Computed values

GeSb2Te4 (R3m) | rev-vdW-DF2 | V/N 31.2 Å³/atom
GeLuO7ScSi (P1) | MACE-MPA-0 (machine-learned potential) | V/N 12.7 Å³/atom
Al | PBEsol | V/N 16.2 Å³/atom; vs experiment: volume = 16.41 Å³/atom (diffraction)
AsCa6N2Sb (Fm-3m) | WC | V/N 21.6 Å³/atom
LaAc3 (Pm-3m) | r2SCAN | V/N 43.9 Å³/atom
CsTlIBr2 (P4/mmm) | RPBE | V/N 47.4 Å³/atom
ordered NiGe0.5Si0.5 (Pmm2) | MACE-MPA-0 (machine-learned potential) | V/N 12.4 Å³/atom
ordered Mg0.5Zn0.5O (R-3m) | rigid-ion Morse (force field) | V/N 9.3 Å³/atom
Al4B2O (Cm) | PBEsol | V/N 15.1 Å³/atom
B2C2Ir6LuY (P-6m2) | SevenNet-l3i5 (machine-learned potential) | V/N 13.3 Å³/atom
CoMoTa (P3m1) | MACE-MPA-0 (machine-learned potential) | V/N 14.8 Å³/atom
CSi7 (P-43m) | LDA | V/N 16.7 Å³/atom
AlCu2GaO4 (P-3m1) | SevenNet-l3i5 (machine-learned potential) | V/N 10.8 Å³/atom
PdPtSi2 (Pmn21) | SevenNet-0 (machine-learned potential) | V/N 15.2 Å³/atom
AsAu2La2Sn (P-6m2) | PBE | V/N 25.6 Å³/atom
F6Rb2Zr (P-3m1) | PW91 | V/N 17.6 Å³/atom; vs experiment: volume = 17.60 Å³/atom (diffraction)
ordered Mg0.75Zn0.25O (P4/mmm) | MACE-MPA-0 (machine-learned potential) | V/N 9.8 Å³/atom
K4P2Sb (Cmcm) | PBE | V/N 34.1 Å³/atom
C5Si4Ti (R3m) | r2SCAN+rVV10+SOC | V/N 10.8 Å³/atom
GeCr2SiTe6 (R3) | LDA | V/N 25.5 Å³/atom
FeMnNi9Pt (P4mm) | PBE | V/N 11.6 Å³/atom
AlCdGa3MgO8 (R3m) | LDA | V/N 10.5 Å³/atom
BaO6SrTi2 (Fm-3m) | rev-vdW-DF2 | V/N 12.6 Å³/atom
B3 BeSe | PET-OMat-S (machine-learned potential) | V/N 17.4 Å³/atom
CN2Nb4Si (I4/mmm) | PBE | V/N 12.5 Å³/atom
Bi3SbTe6 (Pm) | MACE-MPA-0+D3(BJ) (machine-learned potential) | V/N 33.3 Å³/atom
Al2CoNi (P21) | MEAM (force field) | V/N 12.5 Å³/atom
KS2Sb (C2/c) | PET-MAD-S 1.6 (machine-learned potential) | V/N 29.8 Å³/atom
FeGeRh (P-62m) | PBEsol | V/N 13.8 Å³/atom
Al2As2GaP (Imm2) | PBEsol | V/N 22.0 Å³/atom
ordered Cs0.25K0.75Cl (Pm-3m) | PET-MAD-S 1.6 (machine-learned potential) | V/N 34.9 Å³/atom
Ge2HfN4O2Si (P1) | MACE-MPA-0+D3(BJ) (machine-learned potential) | V/N 14.4 Å³/atom